Calculated properties

ordered CdS$_{0.5}$Se$_{0.5}$ (space group P3m1, trigonal) (at a pressure of 1 GPa) was studied in DFT (r2SCAN), where its volume per atom equals 26.7 Å3/atom.

Within B3LYP, Ba$_2$O$_6$TiZr (space group P4mm, tetragonal) (biaxially strained by +1.5% in the (001) plane) is found to have a computed band-gap energy of 4.24 eV. As measured, unstrained Ba2O6TiZr (alloy, Pm-3m) has a band gap of 3.3 eV (diffuse reflectance).

Within PET-OMat-S (machine-learned potential), AlAs$_6$Ga$_5$ (space group P3m1, trigonal) is found to have a volume per atom of 23.8 Å3/atom.

LiOPS (space group P3m1, trigonal) (cell parameters taken from LiVOS) was studied in hybrid DFT (HSE06), where its computed band-gap energy equals 0.83 eV.

Co$_4$Cu$_3$FeMn$_4$Ni$_4$ (space group I4mm, tetragonal) (at a pressure of 10 GPa) was studied in DFT (PBE), where its volume per atom equals 11.0 Å3/atom.

Ca$_2$O$_6$TiZr (space group P4mm, tetragonal) was studied in SevenNet-0 (machine-learned potential) (remark: doubtful: it relaxed to a cell whose proportions differ from the given one's by over 8%), where its C$_{11}$ equals 181.1 GPa, its C$_{12}$ equals 46.11 GPa, its C$_{13}$ equals 59.31 GPa, its C$_{33}$ equals 48.04 GPa and its C$_{44}$ equals -29.91 GPa.

ordered In$_{1.5}$Ga$_{0.5}$O$_3$ (space group R3, rhombohedral) (+1.5% shear, axes [11$\bar{2}$0] and [0001]) was studied in DFT-LDA (remark: doubtful), where its directionally averaged hole effective mass (harmonic mean) equals 1.602 m_e.

ordered GaP$_{0.5}$As$_{0.5}$ (space group Pmn2$_1$, orthorhombic) (cell parameters taken from In$_2$PAs) was studied in DFT (PBEsol), where its G$_{VRH}$ equals 32.23 GPa, its Hill Young's modulus E$_H$ equals 63.76 GPa, its ν$_{VRH}$ equals -0.011, its longitudinal sound speed in the polycrystalline material equals 4.094 km/s, its speed of sound (shear waves, polycrystal) equals 2.910 km/s and its Debye temperature (elastic) equals 313.8 K.

FeNiPdPt (space group R3m, rhombohedral) (biaxially strained by -1% in the (10$\bar{1}$0) plane) was studied in DFT (PBEsol), where its density of states N(E) averaged over approximately E$_F$ ± 0.2 eV equals 1.010 states/eV per atom, its avg. Fermi velocity v$_F$ equals 3.426 10⁵ m/s, its near-E$_F$ spin polarization equals -45.29 %, its max. atomic spin moment m$_s$ equals 2.819 Bohr magnetons, its strain energy per atom equals 3.279 meV atom⁻¹ and its mean in-plane stress σ$_∥$ (positive = tensile) equals -3.935 GPa.

Within HSE06@PBE, cubic strontium hafnate (space group Pm$\bar{3}$m, cubic) (at a pressure of 8 GPa) is found to have a computed band-gap energy of 5.60 eV. When SrHfO3 (cubic perovskite, Pm-3m) at ambient pressure is measured, the band gap is 6.1 eV.

TiVCo2Si2 (space group Pmc21) was studied in PET-OMat-S (machine-learned potential) (remark: without LO-TO splitting), where its highest Γ-point phonon frequency equals 465 cm-1.

CoIrPtRu (space group P4mm, tetragonal) was studied in SevenNet-0 (machine-learned potential), where its K$_0$ equals 161 GPa.